DFT results

1. tetragonal Au₂Ti (space group I4/mmm): MACE-MPA-0 (machine-learned potential) volume per atom 17.2 Å^3/atom; vs measured: volume 16.74 Å³/atom (diffraction)
2. monoclinic Bi₂In₂Ni₃(110) slab (space group C2/m), 4.0 Å film: DFT-PBEsol DOS near E_F (about ±0.2 eV) 0.735 states/eV per atom
3. VCl3, sheet: DFT-PBEsol net spin moment 0.50 μB per atom
4. In4Te3S (space group Pm): MACE-MPA-0+D3(BJ) (machine-learned potential) bulk modulus B_0 17 GPa
5. Be2BiI (space group P3m1), (11-20) surface, 10.3 Å film: DFT-PBE (remark: doubtful: the cells may differ in a second way, such as a distortion that only some of them made, so their differences needn't come from the stated change) E_vac − E_VBM 4.61 eV
6. SrCdF4 (space group R-3m), (11-20) surface, 5.9 Å film: HSE06@PBE calculated smallest direct gap 6.235 eV
7. TaNbC (space group P3m1): DFT-PBEsol DOS near E_F (about ±0.2 eV) 0.301 states/eV per atom, VRH shear modulus G 128.2 GPa, isotropic Young's modulus in the Voigt–Reuss–Hill (VRH) scheme 329.2 GPa, elastic tensor component C11 464.5 GPa, elastic tensor component C12 158.5 GPa, elastic tensor component C13 137.9 GPa
8. orthorhombic Ti₃ZrSi₈ (space group Amm2), point defect V_Si (q = 0) (next to 2 Si, 4 Ti and 2 Zr), 36-atom cell: DFT-r2SCAN DOS near E_F (about ±0.4 eV) 0.286 states/eV per atom